{"formula": "Ca26ThC27Se9", "sg": "P3m1", "xc": "HSE06 hybrid DFT", "volume [Å³ per atom]": 19.0}
{"formula": "CsSc3S5", "sg": "P21/m", "xc": "r2SCAN+rVV10", "volume [Å³ per atom]": 23.6}
{"formula": "ScPtAl", "sg": "P-62m", "xc": "r2SCAN meta-GGA", "volume [Å³ per atom]": 17.5}
{"formula": "MgZnAs2", "sg": "P2_12_12_1", "xc": "r2SCAN meta-GGA", "volume [Å³ per atom]": 20.8}
{"formula": "RbKNb2O6", "sg": "P4mm", "xc": "r2SCAN meta-GGA", "volume [Å³ per atom]": 13.4}
{"formula": "BiGaWO6", "sg": "P31c", "xc": "r2SCAN meta-GGA", "volume [Å³ per atom]": 13.0}
{"formula": "Rb3La3Ta4NbReO21", "sg": "P1", "xc": "r2SCANh", "volume [Å³ per atom]": 15.2}
{"formula": "Sc12AlSe16", "sg": "I-43m", "xc": "r2SCAN meta-GGA", "volume [Å³ per atom]": 22.1}
{"formula": "La4Y2O9", "sg": "C2/m", "xc": "r2SCAN meta-GGA", "volume [Å³ per atom]": 15.4}
{"formula": "copper cadmium germanium sulfide (Cu2CdGeS4)", "sg": "I-42m", "xc": "r2SCAN meta-GGA", "volume [Å³ per atom]": 19.8, "expt.": "Cu2CdGeS4 (Pmn21): volume 19.85 Å³/atom (diffraction)"}
{"formula": "ThP2S6", "sg": "P42/m", "xc": "HSE06 hybrid DFT", "volume [Å³ per atom]": 27.4}
{"formula": "TlCrTe2", "sg": "R-3m", "xc": "r2SCAN+rVV10", "volume [Å³ per atom]": 28.1}
{"formula": "LuP2O2N3", "sg": "Pnma", "xc": "r2SCAN meta-GGA", "volume [Å³ per atom]": 11.8}
{"formula": "KGe30MoTe8Se24", "sg": "Cm", "xc": "r2SCAN+rVV10", "volume [Å³ per atom]": 24.6}
{"formula": "SiNH", "sg": "R3m", "xc": "r2SCAN+rVV10", "volume [Å³ per atom]": 11.1}
{"formula": "CuAu", "sg": "C2/m", "xc": "r2SCAN meta-GGA", "volume [Å³ per atom]": 14.6, "expt.": "CuAu (P4/mmm): volume 14.39 Å³/atom (diffraction)"}